## monoclinic PbCl2·2H2O (P21)
r²SCAN+rVV10 results
cell volume per atom: 14.1 A^3/atom

## KBiSe2 (R-3m)
DFT (r2SCAN) results
cell volume per atom: 30.6 A^3/atom
experimental value: volume = 30.22 Å³/atom (298 K, diffraction)

## HoAsSe (Pnma)
DFT (r2SCAN) results
cell volume per atom: 22.0 A^3/atom

## tetragonal CeFe3Rh12 (P4/mmm)
DFT (r2SCAN) results
cell volume per atom: 14.2 A^3/atom

## orthorhombic Na3AgS2 (Ibam)
r²SCANh results
cell volume per atom: 23.0 A^3/atom
experimental value: volume = 23.06 Å³/atom (diffraction)

## LaNi2Zn (R-3m)
DFT-PBE results
cell volume per atom: 16.6 A^3/atom

## orthorhombic YCo5 (Imma)
DFT (r2SCAN) results
cell volume per atom: 13.8 A^3/atom
experimental value: YCo5 (P6/mmm): volume = 14.02 Å³/atom (diffraction)

## rhombohedral Li7GaSi2 (R3m)
DFT (r2SCAN) results
cell volume per atom: 14.7 A^3/atom

## hexagonal VAuAl (P63/mmc)
DFT (r2SCAN) results
cell volume per atom: 15.8 A^3/atom

## monoclinic LuTaO4 (P21/c), ISPIN = 1
DFT (r2SCAN) results
cell volume per atom: 11.1 A^3/atom
experimental value: LuTaO4 (P2/c): volume = 11.92 Å³/atom (diffraction)

## orthorhombic TlCaIBr2 (Pnma)
r²SCAN+rVV10 results
cell volume per atom: 34.8 A^3/atom

## LiCaAs (P63/mmc)
r²SCAN+rVV10 results
cell volume per atom: 20.4 A^3/atom

## trigonal Li6AsF3 (P-3)
DFT (r2SCAN) results
cell volume per atom: 11.8 A^3/atom

## rhombohedral RbHSO3 (R3m)
rev-vdW-DF2 results
cell volume per atom: 15.0 A^3/atom

## ThPSe (P21/c)
r²SCAN+rVV10 results
cell volume per atom: 23.7 A^3/atom

## orthorhombic Au2O(SO4) (Cmme)
r²SCAN+rVV10 results
cell volume per atom: 14.1 A^3/atom

## rhombohedral SrTiAs2O6 (R-3)
DFT (r2SCAN) results
cell volume per atom: 13.8 A^3/atom

## NaEuO2 (R-3m)
r²SCAN+rVV10 results
cell volume per atom: 14.3 A^3/atom

## monoclinic NaHSe (P21/m)
DFT (r2SCAN) results
cell volume per atom: 19.3 A^3/atom

## Na2SnS3 (Cc)
DFT-PBEsol results
cell volume per atom: 24.2 A^3/atom

## monoclinic Cs2ReCl2F4 (C2/m)
r²SCAN+rVV10 results
cell volume per atom: 22.4 A^3/atom

## tetragonal HfZrIr (I4mm)
DFT (r2SCAN) results
cell volume per atom: 19.0 A^3/atom

## orthorhombic CsLi2Cl3 (Pbcn)
r²SCAN+rVV10 results
cell volume per atom: 25.2 A^3/atom

## monoclinic Li3B2O4F (P21)
DFT (r2SCAN) results
cell volume per atom: 9.4 A^3/atom

## tetragonal GdBi2O4F (I-4m2)
DFT (r2SCAN) results
cell volume per atom: 16.7 A^3/atom

## LiMgPtSb (F-43m)
DFT-PBE results
cell volume per atom: 17.8 A^3/atom

## hexagonal RbKNaSb (P63mc)
HSEsol results
cell volume per atom: 38.4 A^3/atom

## tetragonal Th6Bi2Sb (I4/mmm)
r²SCAN+rVV10 results
cell volume per atom: 31.2 A^3/atom

## rhombohedral KZn4P3 (R-3m)
DFT-PBE results
cell volume per atom: 20.5 A^3/atom
experimental value: volume = 20.19 Å³/atom (200 K, diffraction)

## trigonal Ni2RhAl3 (P-3m1)
DFT (r2SCAN) results
cell volume per atom: 12.3 A^3/atom

## LiMn2CuAs2 (P4/nmm)
DFT (r2SCAN) results
cell volume per atom: 17.1 A^3/atom

## triclinic Cs10Cu9Cl20 (P-1)
DFT (r2SCAN) results
cell volume per atom: 34.1 A^3/atom